Calculated properties

| compound | space group | system | observed | theory | cell volume per atom [Å3/atom] |
|---|---|---|---|---|---|
| ZnInGaS4 | #11 | - | - | r²SCAN+rVV10 | 21 |
| La2SnBi | Cmcm | - | - | r2SCAN | 35 |
| WRe3C2 | #156 | - | - | r2SCAN | 12 |
| K2Ba3Nb2Re2O13 | #63 | - | - | r2SCAN | 14 |
| Ca6ScBi3N2 | #139 | spin polarization neglected | - | r²SCAN+rVV10 | 25 |
| Mg2Sc2O5 | #12 | - | - | r2SCAN | 11 |
| In2Ge2Te5 | #149 | - | - | r²SCAN+rVV10 | 32 |
| Ag2Se | #62 | - | Ag2Se (P212121): volume 19.80 Å³/atom (diffraction) | r²SCAN+rVV10 | 19 |